Q: What does DFT (PBEsol) give for BeNa₂GeS₄ [I4̄] (same cell size and shape as BeAg₂GeS₄)?
A: The calculated band gap is 3.11 eV.

Q: What does r2SCAN meta-GGA give for USn [R-3m] (+1.6% uniaxial strain along [0001])?
A: The calculated band gap is 0.00 eV.

Task: estimate the HSE06 hybrid DFT result for Cu₃AsTe₄ [Pmn2₁] (+1.5% biaxial strain parallel to (001), zero out-of-plane strain).
Answer: calculated band gap 0.00 eV

Q: What does HSE06+D3 give for C₂₈H₁₂F₄N₄O₂S₂ [P1̄] (P = 2 GPa)?
A: The calculated band gap is 0.77 eV.

Task: estimate the M06-SX result for CaCu₂SiTe₃S [Pc].
Answer: calculated band gap 2.38 eV

Q: What does r2SCAN meta-GGA give for Sr₂Pd₄As₃ [I4̄m2] (P = 6 GPa)?
A: The calculated band gap is 0.00 eV.

Task: estimate the DFT-LDA result for Ag₂CdSnTe₄ [I4̄2m].
Answer: calculated band gap 0.00 eV

Task: estimate the HSE06 hybrid DFT result for Sc₂S₂Te [Immm] (under biaxial strain of +1.5% in the (001) plane).
Answer: calculated band gap 1.73 eV

Task: estimate the PBE0@PBE result for MgZnO2 [Cm].
Answer: calculated band gap 4.39 eV
When MgZnO2 (alloy, P63mc) is measured, the band gap is 4.5 eV (film).

Task: estimate the mBEEF result for ScRh₂NiB [P4/mmm].
Answer: calculated band gap 0.00 eV

Task: estimate the M06 result for Mg₂HfGeO₆ [R3] (R3 ordered phase, 46% dissimilar pairs).
Answer: calculated band gap 6.79 eV

Q: What does vdW-DF give for Sr₂VNbO₆ [C2/m] (FM spin arrangement)?
A: The calculated band gap is 0.00 eV.

Task: estimate the rMS-RPBEl result for RuZr₅N₅ [C2/m] (ε_[100] = -1.5%, uniaxial).
Answer: calculated band gap 0.00 eV

Q: What does HSE06 hybrid DFT give for ordered Hg₀.₆Cd₀.₄S [R3m] (same cell size and shape as Pb₃Cd₂S₅)?
A: The calculated band gap is 0.67 eV.

Q: What does optB88-vdW give for Ta₂Al₃ [C2/m]?
A: The calculated band gap is 0.00 eV.

Q: What does rev-vdW-DF2 give for ordered GaSe₀.₅S₀.₅ [P2/m]?
A: The calculated band gap is 0.91 eV.